Q: What does DFT (r2SCAN) give for CdAl10O16 [R3m]?
A: The formation energy is -3.12 eV per atom.

Task: estimate the DFT (r2SCAN) result for intermetallic Nb2PdIn [I4/mmm].
Answer: formation energy -0.23 eV per atom

Task: estimate the DFT (r2SCAN) result for double perovskite Ca3WO6.
Answer: formation energy -3.06 eV per atom
Measurements on Ca3WO6 (P21/c) find a formation enthalpy of -2930 kJ/mol (298 K, thermochemical tables).

Task: estimate the DFT-PBEsol result for B20 CoSi [P213].
Answer: formation energy -0.73 eV per atom
When it is measured, the formation enthalpy is -95.9 kJ/mol, or -0.497 eV/atom (298 K).

Task: estimate the r2SCAN+rVV10 result for LiRhGe4 (lithium rhodium germanide) [I4/mcm].
Answer: formation energy -0.26 eV per atom

Q: What does r2SCAN+rVV10 give for BaAl2Te2Se2 [Cccm]?
A: The formation energy is -1.27 eV per atom.

Q: What does DFT (r2SCAN) give for intermetallic Y3Pt2Ga9 [Immm]?
A: The formation energy is -0.76 eV per atom.

Task: estimate the DFT (r2SCAN) result for Lu3Fe4Ge4 (lutetium iron germanide) [Immm].
Answer: formation energy -0.49 eV per atom

Task: estimate the DFT (r2SCAN) result for Ca2MgP2 (calcium magnesium phosphide) [Cmc21].
Answer: formation energy -1.25 eV per atom

Task: estimate the DFT (r2SCAN) result for C-type Tm2Si2O7.
Answer: formation energy -3.56 eV per atom

Q: What does DFT (r2SCAN) give for Sr6Nb2O11 (strontium niobium oxide) [P1]?
A: The formation energy is -3.15 eV per atom.

Q: What does DFT (r2SCAN) give for Zn6Ti36BN24 [Cm] (treated as non-magnetic)?
A: The formation energy is -1.48 eV per atom.

Q: What does DFT (r2SCAN) give for intermetallic ErCuPb [P63mc]?
A: The formation energy is -0.49 eV per atom.

Task: estimate the r2SCAN+rVV10 result for SnRu15C64O64 [C2/m].
Answer: formation energy -0.66 eV per atom

Q: What does DFT (r2SCAN) give for Ga4Sb3As [I-42m]?
A: The formation energy is -0.28 eV per atom.

Q: What does DFT (r2SCAN) give for Zr6NiSn2 [P-62m]?
A: The formation energy is -0.48 eV per atom.

Task: estimate the r2SCAN+rVV10 result for Ra4Sb4Se11 [Pnnm].
Answer: formation energy -1.19 eV per atom

Task: estimate the DFT (r2SCAN) result for Y2(SeO4)3 [Pbcn].
Answer: formation energy -1.72 eV per atom

Task: estimate the DFT (r2SCAN) result for MnGa4Al [I4/mcm].
Answer: formation energy -0.04 eV per atom

Task: estimate the DFT (r2SCAN) result for Hf3CoGe3 [C2/m].
Answer: formation energy -0.66 eV per atom

Q: What does DFT (r2SCAN) give for Fe2Co2In [R-3m]?
A: The formation energy is 0.02 eV per atom.

Task: estimate the optB86b-vdW result for Pb2La4I3 [P-3m1].
Answer: formation energy -1.05 eV per atom

Task: estimate the r2SCAN+rVV10 result for LuCuO2 (lutetium copper oxide) [R-3m].
Answer: formation energy -2.60 eV per atom

Q: What does DFT (r2SCAN) give for intermetallic Ti3Mo2Tc3 [Immm]?
A: The formation energy is -0.46 eV per atom.

Q: What does DFT-PBEsol give for Ta3V7Si6 (tantalum vanadium silicide) [P-62m]?
A: The formation energy is -0.63 eV per atom.

Q: What does DFT (r2SCAN) give for Gd4Ga2O9 [P21/c]?
A: The formation energy is -3.19 eV per atom.

Task: estimate the r2SCAN+rVV10 result for KYTe2 (potassium yttrium telluride) [R-3m].
Answer: formation energy -1.67 eV per atom

Task: estimate the r2SCANh result for TiBe16Ge15As32 [P-4].
Answer: formation energy -0.26 eV per atom

Q: What does DFT (r2SCAN) give for intermetallic V7Mo [R-3m]?
A: The formation energy is -0.04 eV per atom.

Q: What does DFT (r2SCAN) give for Hg15Cd16RhO16Se16 [P1]?
A: The formation energy is -0.62 eV per atom.

Task: estimate the DFT (r2SCAN) result for V2Te2O9 [Fdd2].
Answer: formation energy -1.84 eV per atom

Q: What does r2SCAN+U give for delafossite CuFeO2 [R-3m]?
A: The formation energy is -1.26 eV per atom.
Measurements on CuFeO2 (R-3m) find a formation enthalpy of -512.9 kJ/mol, or -1.329 eV/atom (298 K).